Compound	Space group	System	Functional	Remark	Result	measured
TlBiTe$_2$ (thallium bismuth telluride)	R$\bar{3}$m	geometry from r2SCAN plus rVV10 nonlocal correlation	HSE06	-	theoretical minimum direct energy gap 0.67 eV	-
c-zirconia	-	-	PBE0	-	V/N 10.9 Å³/atom	volume = 11.34 Å³/atom (diffraction)
Ti2SnC MAX phase	P63/mmc	-	optB88-vdW	-	C$_{33}$ 262 GPa; C$_{44}$ 93.8 GPa; C$_{66}$ 88.1 GPa	-
NaClO3	P213	-	BLYP	-	effective isotropic shear modulus μ 12.1 GPa; tensile modulus (isotropic) 30.6 GPa; polycrystalline Poisson's ratio ν 0.263; C$_{11}$ 39.6 GPa; C$_{12}$ 12.5 GPa; C$_{13}$ 12.5 GPa	shear modulus = 13.8 GPa (cubic, 298 K, Hill average of single-crystal constants, ultrasonic pulse), Poisson's ratio = 0.271 (cubic, 298 K, Hill average of single-crystal constants, ultrasonic pulse), C11 = 49 GPa (single crystal, diffuse X-ray scattering), C12 = 14.2 GPa (cubic, single crystal, 298 K)
CaFe2O4-type strontium indate	-	using the r²SCAN-relaxed structure	r2SCANh	-	theoretical minimum direct energy gap 3.43 eV	band gap = 3.8 eV (orthorhombic, powder, UV-vis diffuse reflectance)
hexagonal close-packed rhenium	-	-	r2SCAN	-	cohesion energy 7.39 eV per atom	cohesive energy = 774 kJ/mol, or 8.02 eV per atom (sublimation enthalpy at 298 K)
β-CdTeO3	Pnma	-	AM05	-	a-axis length 7.473 Å; unit-cell edge length b 14.457 Å; lattice parameter c 11.099 Å	a = 7.458, b = 14.522, c = 11.046 Å (293 K, diffraction, on the paper's own axes)
SbSeI (antimony selenoiodide)	Pnma	geometry from r2SCAN plus rVV10 nonlocal correlation	CAM-B3LYP	-	theoretical E$_g$ 4.40 eV	band gap = 1.66 eV
cubic perovskite potassium nickel trifluoride	-	-	HSEsol	-	bulk elastic modulus 92 GPa	bulk modulus = 85.07 GPa (cubic perovskite, 298 K, adiabatic, from single-crystal elastic constants, ultrasonic pulse)
Sr2Si5N8	Pmn21	on the r2SCAN structure	G₀W₀@r2SCAN	-	theoretical E$_g$ 5.07 eV	optical gap = 4.4 eV (approximate, reflection spectrum)
columbite-type magnesium niobate	-	-	r2SCAN+D4	-	V/N 11.3 Å³/atom	volume = 11.31 Å³/atom (diffraction)
chalcopyrite zinc silicon arsenide	I$\bar{4}$2d	-	RPBE	-	ΔH$_f$ -0.17 eV per atom	formation enthalpy = -92.9 kJ/mol
NdGaO3	Pnma	-	PBE+D3	-	ΔH$_f$ -2.71 eV per atom	-
seligmannite PbCuAsS$_3$	-	using the r²SCAN-relaxed structure	r2SCANh	-	theoretical minimum direct energy gap 1.65 eV	band gap = 1.33 eV (295 K)
C15 NdPt$_2$	-	-	PBE	-	ΔH$_f$ -1.04 eV per atom	formation enthalpy = -293.8 kJ/mol (powder, direct synthesis calorimetry)
chalcopyrite silver indium telluride	-	-	SCAN	-	a-axis length 6.467 Å; lattice parameter c 12.805 Å	a = 6.42, c = 12.59 Å (chalcopyrite, 298 K)
monoclinic thallium gallium diselenide	C2/c	geometry from r2SCAN plus rVV10 nonlocal correlation	r2SCAN+rVV10 with independent particles and HSE06's gap, where absorption reaches 1 per μm	by direct transitions alone, 0.43 eV above the indirect gap	theoretical optical bandgap 2.24 eV	band gap = 1.93 eV
natrotantite (Na$_2$Ta$_4$O$_{11}$)	-	-	r2SCAN+rVV10	-	theoretical E$_g$ 4.03 eV	band gap = 4.1 eV (powder, UV-vis diffuse reflectance)
tetragonal molybdenum disilicide	-	-	r2SCAN-L	-	V/N 13.4 Å³/atom	volume = 13.42 Å³/atom (diffraction)
A15 V$_3$Sn	-	-	BEEF-vdW	-	V spin moment 0.00 Bohr magnetons	-
brownmillerite-type Sr$_2$Co$_2$O$_5$	Ima2	-	r2SCAN+U, at 300 K with vibrations	-	V/N 13.4 Å³/atom	volume = 13.36 Å³/atom (diffraction)
CdI2-type cobalt(II) bromide	-	-	PBEsol	-	ΔH$_f$ -0.26 eV per atom	formation enthalpy = -221 kJ/mol (298 K)
BaV$_2$O$_5$(SeO$_3$)	Pnma	-	rVV10	-	V/N 14.3 Å³/atom	volume = 14.02 Å³/atom (296 K, diffraction)
Tb$_4$GaSbS$_9$	Aea2	-	vdW-DF2	-	a-axis length 13.922 Å; unit-cell edge length b 14.336 Å; lattice parameter c 14.545 Å	a = 13.53, b = 13.85, c = 14.05 Å (293 K, diffraction, on the paper's own axes)
TaCl$_4$ (tantalum tetrachloride)	C2/m	-	PBE0	-	a-axis length 13.517 Å; unit-cell edge length b 6.782 Å; lattice parameter c 8.804 Å; unit cell parameter beta 130.47 °	a = 11.898, b = 6.775, c = 8.145 Å (diffraction cell quoted from ICSD 402406, on the paper's own axes)
KH	Fm-3m	-	r2SCAN	-	ΔH$_f$ -0.29 eV per atom	formation enthalpy = -14.5 kcal/mol (single crystal)
B2 ruthenium aluminide	-	-	r2SCANh	-	effective isotropic shear modulus μ 119 GPa; tensile modulus (isotropic) 304 GPa; polycrystalline Poisson's ratio ν 0.280; C$_{11}$ 360 GPa; C$_{12}$ 165 GPa; C$_{13}$ 165 GPa	shear modulus = 106 GPa (polycrystal, experimental column of Table 8), Young's modulus = 267 GPa (B2), Poisson's ratio = 0.28 (polycrystal, experimental column of Table 8)
MoPt	Pmma	-	B3LYP	-	ΔH$_f$ -0.33 eV per atom	-
C14 HfMn2	P63/mmc	-	PBE	-	magnetic moment 0.39 Bohr magnetons per atom	-
GdAlO3 perovskite	Pnma	-	r2SCANh	-	theoretical E$_g$ 6.60 eV	optical gap = 7.08 eV (host exciton energy)
NiCr$_2$O$_4$ (nickel chromite)	Fd$\bar{3}$m	-	vdW-DF-cx	-	magnetic moment 0.14 Bohr magnetons per atom	saturation moment per atom = 0.0471 μB (spinel)
Li2In2SiSe6	Cc	-	vdW-DF2	-	ΔH$_f$ -0.77 eV per atom	-